[rev-vdW-DF2] InSb-I, (110) slab, 6.9-Å-thick slab: ionization energy = 4.75 eV; vs experiment: ionisation energy 4.77 eV (single crystal, (110) face, 300 K, p-type, 5e14 cm-3, photoelectric emission)
[r²SCANh+D4] wurtzite ZnO in P6_3mc, (10-10) slab, 11.4-Å-thick slab: ionization energy = 6.56 eV; vs experiment: ionisation energy 8 eV ((10-10) face)
[HSE06@PBE] ferroelectric LiNbO3, (11-20) slab, 10.3-Å-thick slab: ionization energy = 8.15 eV
[PBE0@PBE] PtS in P42/mmc, (101) surface, 12.2 Å film: ionization energy = 6.69 eV